compound  space group  system  method  remark  result  measured
(0 0 1)-oriented monoclinic Ag<sub>2</sub>CO<sub>3</sub> surface  -  10.0 Å thick layer  DFT (PBE)  -  surface energy 0.23 J m-2  -
RuNiGe2  P21  (100) surface, 9.4 Å film  DFT (PBE)  -  mean density of states in a window of roughly ±0.2 eV centred on E<sub>F</sub> 0.571 states/eV per atom  -
Ga5P2As2Sb  Cm  neutral Sb-on-As antisite (site 1 of 2), 30-atom cell  r²SCANh  -  calculated widest gap in the density of states around E<sub>F</sub> 0.513 eV; calculated E<sub>gap</sub> (HOMO-LUMO) 0.513 eV  -
(0 0 1)-oriented HT-clinoenstatite MgSiO<sub>3</sub> surface  -  9.9 Å thick layer  PET-OMat-S (machine-learned potential)  -  surface energy 1.07 J m-2  -
CdSnSi<sub>2</sub>O<sub>7</sub>  No. 5  -  DFT (PBE)  -  calculated band gap E<sub>g</sub> 2.92 eV  -
fcc Ir  Fm-3m  neutral H interstitial, 36-atom cell  AM05  -  mean density of states in a window of roughly ±0.4 eV centred on E<sub>F</sub> 0.957 states/eV per atom  -
HfSTe  P3m1  Cl substituting for S, 1 in 9  optB88-vdW  -  mean density of states in a window of roughly ±0.4 eV centred on E<sub>F</sub> 0.216 states/eV per atom  -
InS (indium sulfide)  -  P atom occupying a S lattice site in a sheet, 25% P doping  LAK  doubtful  ionization energy 6.17 eV  -
(11-20)-oriented InAl<sub>2</sub>P<sub>2</sub>As surface  No. 156  10.0 Å thick layer  DFT (PBEsol)  -  surface energy 0.79 J m-2  -
La-Mg compound La<sub>3</sub>Mg  -  (111) surface slab, ~9 Å thick, outermost La replaced by Pt  DFT (PBEsol)  -  mean NN distance 2.766 Å; vertical distance between the top and bottom atoms 5.338 Å; nearest-neighbor distance between a substituted site and the rest of the film 2.522 Å  -
β-MnO2  P42/mnm  -  DFT (PBEsol)  not the ground state  V/N 9.2 Å3/atom  volume 9.21 Å³/atom (diffraction)
ordered Al<sub>0.5</sub>Ga<sub>0.5</sub>N  No. 123  -  DFT (PBEsol)  -  highest Γ-point phonon frequency of the simulation cell 641.3 cm⁻¹; mixing energy relative to AlN and GaN in the Fm-3m structure 35.33 meV per atom  -